compound; space group; case; functional; remark; average volume per atom [Å³/atom]; observed
anatase titanium dioxide; I4_1/amd; biaxial ε_∥ = -1.5%, (001) plane; GGA-PBEsol; -; 11.3; unstrained TiO2 (I41/amd): volume 11.35 Å³/atom (298 K, diffraction)
Mg2SbI; P-6m2; pressure: 0.5 GPa; r²SCAN; -; 28.5; -
Mg2HfZrO6; P4/mmm; -; r²SCAN; -; 13.5; -
Ge3N4; I-43d; at 6 GPa; GGA-PBEsol; -; 10.9; -
monoclinic yttrium niobate; -; -; vdW-DF; -; 13.1; volume 12.22 Å³/atom (diffraction)
Mo4S4SeTe3; Pm; -; PBE+D3(BJ); -; 20.6; -
hafnium titanate (HfTiO4); Pc; +0.5% axial strain in the [100] direction; MACE-MPA-0+D3(BJ) (machine-learned potential); -; 10.9; -
SnSi2O6; C2; -; PET-OMat-S (machine-learned potential); -; 14.9; -
Pd2PtCo3O6; C2/m; biaxial ε_∥ = +1.5%, (010) plane; r²SCAN; -; 10.4; -
Al6PAs3Sb2; Cm; -; PET-OMAD-S (machine-learned potential); -; 24.3; -
PbSi3C3Sn; P3m1; +3% axial strain in the [11-20] direction; rev-vdW-DF2; doubtful: the cells may differ in a second way, such as a distortion that only some of them made, so their differences needn't come from the stated change; 15.8; -
gahnite (zinc aluminate); -; -1.6% axial strain in the [001] direction; MACE-MPA-0 (machine-learned potential); -; 9.7; unstrained ZnAl2O4 (Fd-3m): volume 9.44 Å³/atom (diffraction)
Tl6BiSbO6; Cm; -; GGA-PBE; -; 25.0; -
HfZrGe2O8; Amm2; -; MACE-MPA-0 (machine-learned potential); -; 10.9; -
4H-silicon carbide; -; pressure: 6 GPa; Vashishta (force field); -; 10.0; SiC (R3m) at ambient pressure: volume 10.36 Å³/atom (diffraction)
Zr2MoSnTe8; P2/m; -; MACE-MPA-0 (machine-learned potential); doubtful: it relaxed to a cell whose proportions differ from the given one's by over 8%; 32.6; -
InGa5N6; P3m1; biaxial ε_∥ = +1.5%, (0001) plane; GGA-PBEsol; -; 12.3; -
TaHfC2; P-3m1; -; DFT-LDA; -; 12.0; -
HfMoO5; C2; pressure: 4 GPa; PET-MAD-S 1.6 (machine-learned potential); -; 11.9; -
ZrTiSi4; Amm2; biaxial ε_∥ = +1%, (001) plane; GGA-PBE; -; 15.8; -
Zn2SSe; P3m1; -1.5% axial strain in the [0001] direction; Stillinger-Weber (force field); -; 21.3; -
InGaAl2P4; R3m; -; SevenNet-l3i5 (machine-learned potential); -; 22.1; -
TiW2Ta2; Cm; -3.6% axial strain in the [001] direction; PET-OMat-S (machine-learned potential); -; 16.9; -
SrH4O3; Pmc2_1; biaxial ε_∥ = +0.8%, (100) plane; PET-OMat-S+D3(BJ) (machine-learned potential); -; 9.4; -